Calculated properties

Within DFT-HSE06, CsMgO4SnTl (P2_1) is found to have a theoretical smallest valence-to-conduction band separation at the same k-point of 4.29 eV, a crystallographic density Dx of 5.75 g/cc and an energy relative to competing phases of 81 meV atom⁻¹.

Na2O10Sr4 (P-1) was studied in DFT-HSE06, where its theoretical smallest valence-to-conduction band separation at the same k-point equals 4.91 eV and its theoretical Eg (with SOC) equals 4.66 eV.

Within DFT-HSE06, Ba2H2O2Pb4S5 (C2) is found to have a theoretical smallest valence-to-conduction band separation at the same k-point of 1.43 eV.

ordered Ge0.5Si0.5O2 (P3_121) was studied in DFT-HSE06, where its theoretical smallest valence-to-conduction band separation at the same k-point equals 6.61 eV.

Within DFT-HSE06, BaO11Ta4 (P6_322) is found to have a theoretical smallest valence-to-conduction band separation at the same k-point of 5.13 eV.

KAl5Sb4Te2 (I-4m2) was studied in DFT-HSE06, where its theoretical smallest valence-to-conduction band separation at the same k-point equals 1.74 eV and its theoretical Eg (with SOC) equals 1.54 eV.

BaPbS4 (C2) was studied in DFT-r2SCAN, where its theoretical smallest valence-to-conduction band separation at the same k-point equals 1.83 eV.

Within r2SCAN+rVV10, AgBi2O6P (Pna2_1) is found to have a theoretical smallest valence-to-conduction band separation at the same k-point of 2.91 eV.

Within DFT-HSE06, As5Mo3Te2 (I4/mmm) is found to have a theoretical smallest valence-to-conduction band separation at the same k-point of 1.38 eV and a theoretical Eg (with SOC) of 1.15 eV.

CoHf(BO3)2 (R-3) was studied in DFT-HSE06, where its theoretical smallest valence-to-conduction band separation at the same k-point equals 5.01 eV, its crystallographic density Dx equals 5.97 g/cc and its energy relative to competing phases equals 38 meV atom⁻¹.

Within HSE06+D3, BaCd2ZnTe4 (I-4) is found to have a theoretical smallest valence-to-conduction band separation at the same k-point of 0.43 eV, a theoretical Eg (with SOC) of 0.11 eV, a crystallographic density Dx of 6.21 g/cc and an energy relative to competing phases of 150 meV atom⁻¹.

F7HgSb (Pnma) was studied in DFT-HSE06, where its theoretical smallest valence-to-conduction band separation at the same k-point equals 4.12 eV and its theoretical Eg (with SOC) equals 3.80 eV.

Within DFT-HSE06, CaHg2O2 (C2/c) is found to have a theoretical smallest valence-to-conduction band separation at the same k-point of 2.46 eV.

Cu5In2O10Sc3 (P-1) was studied in DFT-HSE06, where its theoretical smallest valence-to-conduction band separation at the same k-point equals 3.04 eV and its theoretical Eg (with SOC) equals 2.95 eV.

Within r2SCANh, CsAg2PaTe2S2 (C2/m) is found to have a theoretical smallest valence-to-conduction band separation at the same k-point of 1.07 eV, a theoretical Eg (with SOC) of 0.67 eV, a crystallographic density Dx of 5.95 g/cc and an energy relative to competing phases of 14 meV atom⁻¹.

F6InSb (R-3) was studied in DFT-HSE06, where its theoretical smallest valence-to-conduction band separation at the same k-point equals 4.92 eV and its theoretical Eg (with SOC) equals 4.52 eV.

Within DFT-HSE06, AlInMgO6Si (R3) is found to have a theoretical smallest valence-to-conduction band separation at the same k-point of 5.04 eV.

Ruddlesden-Popper strontium orthotitanate (I4/mmm) was studied in r2SCANh, where its theoretical smallest valence-to-conduction band separation at the same k-point equals 3.47 eV, its theoretical Eg (with SOC) equals 3.29 eV, its crystallographic density Dx equals 5.05 g/cc and its energy relative to competing phases equals -11 meV atom⁻¹. Experimentally, it has a band gap of 3.52 eV (powder, 295 K, diffuse reflectance) and a density of 4.7 g/cm³.

α-MoO3 (Pnma) was studied in DFT-HSE06, where its theoretical smallest valence-to-conduction band separation at the same k-point equals 4.28 eV. In experiments on MoO3 (orthorhombic alpha-MoO3, Pnma), the smallest direct gap is 3.2 eV (nanostructure, diffuse reflectance spectroscopy).

In2AlN3 (Imm2) was studied in r2SCAN+rVV10, where its theoretical smallest valence-to-conduction band separation at the same k-point equals 0.91 eV.

Within DFT-HSE06, BeO9Si4 (Cc) is found to have a theoretical smallest valence-to-conduction band separation at the same k-point of 7.62 eV, a crystallographic density Dx of 2.31 g/cc and an energy relative to competing phases of 32 meV atom⁻¹.

B2NaO6Ta (R-3) was studied in DFT-HSE06, where its theoretical smallest valence-to-conduction band separation at the same k-point equals 6.04 eV.

Within DFT-HSE06, KNbO2 (P-6m2) is found to have a theoretical smallest valence-to-conduction band separation at the same k-point of 2.31 eV.

Within DFT-HSE06, SrCa3Ga4Al2O12(O2) (Cm) is found to have a theoretical smallest valence-to-conduction band separation at the same k-point of 4.67 eV, a theoretical Eg (with SOC) of 4.61 eV, a crystallographic density Dx of 3.40 g/cc and an energy relative to competing phases of 33 meV atom⁻¹.

Within DFT-HSE06, C2K2N2Ni (P4_2/mnm) is found to have a theoretical smallest valence-to-conduction band separation at the same k-point of 2.33 eV.

Ca3CeNaO13V3 (P-1) was studied in r2SCAN+U, where its theoretical smallest valence-to-conduction band separation at the same k-point equals 2.36 eV.

Al3CdCsGe6Sn2Te4 (R-3m) was studied in DFT-HSE06, where its theoretical smallest valence-to-conduction band separation at the same k-point equals 0.94 eV.

Within DFT-HSE06, rutile-type zirconium dioxide (P4_2/mnm) is found to have a theoretical smallest valence-to-conduction band separation at the same k-point of 5.23 eV. Experimentally, ZrO2 (monoclinic, P21/c) has a smallest direct gap of 5.3 eV (electron energy loss spectroscopy).

C2KO6Sc (I-42d) was studied in DFT-HSE06, where its theoretical smallest valence-to-conduction band separation at the same k-point equals 6.74 eV.

Cu3HfTa3O12 (R3) was studied in DFT-r2SCAN, where its theoretical smallest valence-to-conduction band separation at the same k-point equals 0.06 eV.

Within DFT-HSE06, Cl4MgS5 (P1) is found to have a theoretical smallest valence-to-conduction band separation at the same k-point of 3.30 eV.

Ca9Ge2S8 (P2) was studied in DFT-HSE06, where its theoretical smallest valence-to-conduction band separation at the same k-point equals 1.63 eV and its theoretical Eg (with SOC) equals 1.58 eV.